Computed values

SrBi2HfO6 (space group R3) by HSE06 -> volume 16.1 Å³/atom
Pd2AuSbSn (space group P3m1) by MACE-MPA-0 (machine-learned potential) -> volume 20.3 Å³/atom
CeAg2Cd (space group Fm-3m) by PBEsol -> volume 21.3 Å³/atom
PbGe3 (space group R-3m) by r2SCAN+rVV10 -> volume 26.8 Å³/atom
Pb6HfO8 (space group Fm-3m) by r2SCAN+rVV10 -> volume 17.8 Å³/atom
α-quartz germanium oxide (space group P3121), (0001) biaxial strain, ε = +1.5% by r2SCAN -> volume 13.9 Å³/atom [experiment: unstrained GeO2 (P3121): volume 13.54 Å³/atom (298 K, diffraction)]
Cu3C (space group R-3c) by MS-B86bl -> volume 11.2 Å³/atom
tetrafluoroethene (space group P21/c), at 4 GPa by rVV10 -> volume 10.3 Å³/atom
NiB (space group Cmcm), -1.5% uniaxial strain along [010] by TM -> volume 7.8 Å³/atom [experiment: unstrained NiB (Cmcm): volume 8.02 Å³/atom (diffraction)]
Nb2Ga (space group P-62m) by PET-OMAD-S (machine-learned potential) -> volume 16.9 Å³/atom
AgHg2InSe4 (space group Cm) by PBEsol -> volume 28.0 Å³/atom
PdCu2Al (space group P4/mmm) by r2SCAN -> volume 12.9 Å³/atom
WMoIrCo (space group Pmmm) by r2SCAN+rVV10 -> volume 13.8 Å³/atom
NaBaAs (space group P-6m2) by PBEsol -> volume 30.2 Å³/atom
ordered Hf2Ta0.5Nb0.5C3 (space group C2/m) by HISS -> volume 11.9 Å³/atom
calcite-type magnesium carbonate, at 10 GPa by PBEsol -> volume 8.6 Å³/atom [experiment: MgCO3 (R-3c) at ambient pressure: volume 9.30 Å³/atom (diffraction)]
1T-titanium(IV) selenide by HSE06+D3(BJ) -> volume 20.2 Å³/atom [experiment: volume 21.60 Å³/atom (diffraction)]
tetradymite-type Sb2SeTe2 by rVV10 -> volume 32.1 Å³/atom [experiment: volume 30.32 Å³/atom (302 K, diffraction)]
InGa3NAs3 (space group Pm) by SevenNet-0 (machine-learned potential) -> volume 21.8 Å³/atom
Y2C electride (space group R-3m) by LDA -> volume 21.7 Å³/atom [experiment: volume 22.71 Å³/atom (diffraction)]
In2S (space group R-3m) by LDA -> volume 23.4 Å³/atom
RuC2 (space group Immm) by MACE-MPA-0 (machine-learned potential) -> volume 9.5 Å³/atom
MgScMoO4 (space group Imma) by HISS -> volume 11.5 Å³/atom
KZrF5 (space group Immm), (001) biaxial strain, ε = -0.5% by LDA -> volume 18.4 Å³/atom [experiment: unstrained KZrF5 (P-1): volume 13.64 Å³/atom (293 K, diffraction)]
Cu3Sn (space group Immm) by AM05 -> volume 13.8 Å³/atom [experiment: Cu3Sn (Cmcm): volume 14.29 Å³/atom (293 K, diffraction)]
body-centered cubic sulfur(VI) fluoride, at 4 GPa by HSE06+D3 (remark: doubtful: two programs disagree under rVV10) -> volume 11.6 Å³/atom [experiment: SF6 (C2/m) at ambient pressure: volume 12.64 Å³/atom (diffraction)]
wakefieldite (yttrium vanadate), (001) biaxial strain, ε = -3% by r2SCAN -> volume 12.8 Å³/atom [experiment: unstrained YVO4 (I41/amd): volume 13.28 Å³/atom (diffraction)]
AgLa (space group Pm-3m) by r2SCAN-L -> volume 28.0 Å³/atom [experiment: volume 26.58 Å³/atom (diffraction)]
ordered Sn0.25Si0.25Ge0.5 (space group C2/m) by PET-OMAD-S (machine-learned potential) -> volume 24.7 Å³/atom
SrZnInGe2 (space group Imm2) by N12 -> volume 22.3 Å³/atom
ZrCu2In (space group Fm-3m), at 2 GPa by PBEsol -> volume 15.7 Å³/atom [experiment: ZrCu2In (Fm-3m) at ambient pressure: volume 16.15 Å³/atom (diffraction)]
ordered PtSi0.75Ge0.25 (space group Pm) by optB88-vdW -> volume 16.1 Å³/atom